crystal  space group  case  experimental value  functional  remark  result
GaScAlN₃  #107  -  -  PET-OMat-S (machine-learned potential)  -  elastic stiffness coefficient c44 179.4 GPa
ScIn3O6  R32  R32 order with 38% unlike pairs  -  PBE  -  density ρ 6.219 g cm⁻³; mean nearest-neighbor separation 2.127 Å; lattice parameter a 5.522 Å; lattice constant c 29.45 Å
tetragonal AgI  #129  -  -  PBE+D3(BJ)  -  lowest zone-center optical phonon frequency (negative if imaginary) 36.48 cm^-1
cubic PbZrO₃  -  relaxed from Pmmm  PbZrO3 (Pbam): volume 14.27 Å³/atom (100 K, diffraction)  SevenNet-0 (machine-learned potential)  -  cell volume per atom 14.9 Å³/atom
CsCdClI₂  #47  (010) plane strained biaxially by -0.5%  -  LDA  -  calculated band gap 1.46 eV
ScNbN₂Cl₂  #187  -  -  MACE-MPA-0 (machine-learned potential)  -  formation energy -0.97 eV/atom
Li₆SbBi  #166  (0001) plane strained biaxially by +1%  -  PBE  -  cell volume per atom 18.8 Å³/atom
ordered W₀.₅Mo₀.₅Si₂  #3  (010) plane strained biaxially by +1.6%  -  PBEsol  -  cell volume per atom 13.6 Å³/atom
Mn₃Fe₅  #35  -  -  PET-OMat-S (machine-learned potential)  -  formation energy 0.04 eV/atom
CsCl-type CsAu  -  uniaxial [110] strain of -1%  -  PBE  without LO-TO splitting  highest-frequency Γ mode without LO–TO splitting 49 cm^-1
rutile GeO2  P42/mnm  +2.4% biaxial strain in the (001) plane  unstrained GeO2 (rutile, P42/mnm): band gap 4.68 eV (10 K, optical absorption)  r2SCAN  -  calculated band gap 2.02 eV
Nb₃ZrO₈  #121  (110) plane strained biaxially by -0.75%  -  PBEsol  -  lattice parameter a 5.020 Å; lattice constant c 10.04 Å; density ρ 6.537 g cm⁻³; mean nearest-neighbor separation 2.013 Å; smallest first-neighbour distance of niobium 1.941 Å; largest Nb–ligand distance in the first coordination shell 2.067 Å